Simulation summary

[DFT-r2SCAN] Rb2CsRuF6 (Fm-3m) (remark: doubtful: the average over energy may be far from the value at the Fermi level itself, and can even change the other way): near-Fermi-level density of states (DOS, window half-width ≈ 0.2 eV) = 0.822 states/eV per atom
[DFT-HSE06] MoHf2Se3Te3 (P3m1), same cell size and shape as MoW2Se3Te3: near-Fermi-level density of states (DOS, window half-width ≈ 0.2 eV) = 0.229 states/eV per atom
[DFT-PBEsol] LaCuGa3 (I4mm), +1% axial strain in the [110] direction: near-Fermi-level density of states (DOS, window half-width ≈ 0.2 eV) = 0.315 states/eV per atom, strain energy E_s = 0.494 meV/atom
[r2SCAN+rVV10] Sn2C5Si (Pmm2): near-Fermi-level density of states (DOS, window half-width ≈ 0.2 eV) = 0.229 states/eV per atom
[DFT (LDA)] HfVS4 (P-3m1): near-Fermi-level density of states (DOS, window half-width ≈ 0.2 eV) = 0.356 states/eV per atom, spin polarization P close to the Fermi level = 30.95 %, max. atomic spin moment m_s = 0.785 μ_B, magnetocrystalline anisotropy per atom (positive favours an easy axis over an easy plane) = -0.002 meV/atom, MCA energy density (+ easy axis, − easy plane) = -0.016 MJ/m³, orbital magnetic moment μ_L of the most magnetic species = -0.006 μ_B
[DFT-PBEsol] TaAgCu (P4/nmm), -1% uniaxial strain along [100]: near-Fermi-level density of states (DOS, window half-width ≈ 0.2 eV) = 0.407 states/eV per atom, strain energy E_s = 0.904 meV/atom, applied uniaxial stress (σ > 0 for tension) = -2.003 GPa
[DFT-HSE06] LiY2Cu2 (P4/mbm), at a pressure of 4 GPa (remark: doubtful): near-Fermi-level density of states (DOS, window half-width ≈ 0.2 eV) = 0.680 states/eV per atom
[AM05] Na2Hg2GeSn (P-6m2): near-Fermi-level density of states (DOS, window half-width ≈ 0.2 eV) = 0.324 states/eV per atom
[DFT-PBEsol] DyCu2Ga2 (I4/mmm) (remark: doubtful: the run may have ended in a false, metastable or unconverged electronic or spin state): near-Fermi-level density of states (DOS, window half-width ≈ 0.2 eV) = 2.048 states/eV per atom, spin polarization P close to the Fermi level = -75.91 %
[SCAN] La4PtSe3 (Cmmm): near-Fermi-level density of states (DOS, window half-width ≈ 0.2 eV) = 0.685 states/eV per atom
[r2SCAN-L] CuAu-type NiPt, +2.4% (100) biaxial strain, out-of-plane dimension fixed: near-Fermi-level density of states (DOS, window half-width ≈ 0.2 eV) = 1.232 states/eV per atom, average v_F = 3.505 10⁵ m/s, spin polarization P close to the Fermi level = -63.53 %, max. atomic spin moment m_s = 0.833 μ_B, strain energy E_s = 21.52 meV/atom, half-trace of the in-plane stress tensor (compression negative) = 10.09 GPa; vs expt.: unstrained Ni0.5Pt0.5 (alloy, Fm-3m): ordered moment = 0.28 μB (for Ni, magnetic diffuse neutron scattering)
[DFT-PBEsol] YScZn6 (P4/mmm): near-Fermi-level density of states (DOS, window half-width ≈ 0.2 eV) = 0.780 states/eV per atom
[DFT-r2SCAN] RuIr (P-3m1), (0001) biaxial strain, ε = -2% (remark: doubtful: the average over energy may be far from the value at the Fermi level itself, and can even change the other way): near-Fermi-level density of states (DOS, window half-width ≈ 0.2 eV) = 0.847 states/eV per atom
[DFT-r2SCAN] Ce2Ru2Al2C (C2/m), -0.5% uniaxial strain along [100] (remark: doubtful: the run may have ended in a false, metastable or unconverged electronic or spin state): near-Fermi-level density of states (DOS, window half-width ≈ 0.2 eV) = 1.350 states/eV per atom, spin polarization P close to the Fermi level = 58.67 %, max. atomic spin moment m_s = 0.712 μ_B
[HSE12s+SOC] ordered Hf0.25Zr0.75Sb0.5P0.5 (P3m1), -1.5% (10-10) biaxial strain, out-of-plane dimension fixed: near-Fermi-level density of states (DOS, window half-width ≈ 0.2 eV) = 0.186 states/eV per atom
[DFT-r2SCAN] Ti4AlSiC2 (P-6m2): near-Fermi-level density of states (DOS, window half-width ≈ 0.2 eV) = 0.372 states/eV per atom
[DFT-r2SCAN] Ca2Au3As4 (P4mm): near-Fermi-level density of states (DOS, window half-width ≈ 0.2 eV) = 0.416 states/eV per atom
[r2SCAN+rVV10] Re3S2Se2Te2 (P3m1): near-Fermi-level density of states (DOS, window half-width ≈ 0.2 eV) = 0.809 states/eV per atom
[PBEsol+SOC] Ti2NiAl3 (R-3m): near-Fermi-level density of states (DOS, window half-width ≈ 0.2 eV) = 1.077 states/eV per atom
[MS-PBEl] Pb2SnC2 (Imm2): near-Fermi-level density of states (DOS, window half-width ≈ 0.2 eV) = 0.368 states/eV per atom
[PBEsol+U] TbPtC2 (Amm2): near-Fermi-level density of states (DOS, window half-width ≈ 0.2 eV) = 0.307 states/eV per atom, average v_F = 3.843 10⁵ m/s, spin polarization P close to the Fermi level = 33.52 %, max. atomic spin moment m_s = 5.949 μ_B
[SOGGA11] TiTaMoCo (Imm2): near-Fermi-level density of states (DOS, window half-width ≈ 0.2 eV) = 1.184 states/eV per atom, average v_F = 2.608 10⁵ m/s, spin polarization P close to the Fermi level = 3.15 %, max. atomic spin moment m_s = 0.179 μ_B
[DFT-r2SCAN] UPO (P4/nmm) (remark: doubtful): near-Fermi-level density of states (DOS, window half-width ≈ 0.2 eV) = 0.641 states/eV per atom, spin polarization P close to the Fermi level = 59.40 %, modulus of rigidity (Hill average) = 79.60 GPa, modulus of elasticity (Hill average) = 197.5 GPa, single-crystal elastic constant C11 = 217.1 GPa, single-crystal elastic constant C12 = 78.90 GPa
[DFT-r2SCAN] PdSe (palladium(II) selenide) (Fm-3m): near-Fermi-level density of states (DOS, window half-width ≈ 0.2 eV) = 0.546 states/eV per atom, average v_F = 9.699 10⁵ m/s
[vdW-DF] Y3Se2S2 (C2/m): near-Fermi-level density of states (DOS, window half-width ≈ 0.2 eV) = 0.359 states/eV per atom
[r2SCAN+rVV10] AgCuNiSn (Pmmm), same cell size and shape as AgCuPdSn: near-Fermi-level density of states (DOS, window half-width ≈ 0.2 eV) = 0.469 states/eV per atom, average v_F = 6.851 10⁵ m/s, max. atomic spin moment m_s = 0.000 μ_B
[DFT-PBEsol] CaVCrB6 (Imm2): near-Fermi-level density of states (DOS, window half-width ≈ 0.2 eV) = 0.376 states/eV per atom
[WC] Pd6InSb (P4/mmm): near-Fermi-level density of states (DOS, window half-width ≈ 0.2 eV) = 0.321 states/eV per atom
[HISS] Cd6InSb (I4/mmm), same cell size and shape as Au6InSb (remark: doubtful): near-Fermi-level density of states (DOS, window half-width ≈ 0.2 eV) = 0.279 states/eV per atom
[vdW-DF-cx] WZnAl2 (I4/mmm): near-Fermi-level density of states (DOS, window half-width ≈ 0.2 eV) = 0.081 states/eV per atom
[DFT-r2SCAN] HfAu4Hg (C2/m) (remark: doubtful: it relaxed to a cell whose proportions differ from the given one's by over 8%): near-Fermi-level density of states (DOS, window half-width ≈ 0.2 eV) = 0.306 states/eV per atom
[DFT-r2SCAN] beta-W-type Nb3In: near-Fermi-level density of states (DOS, window half-width ≈ 0.2 eV) = 1.481 states/eV per atom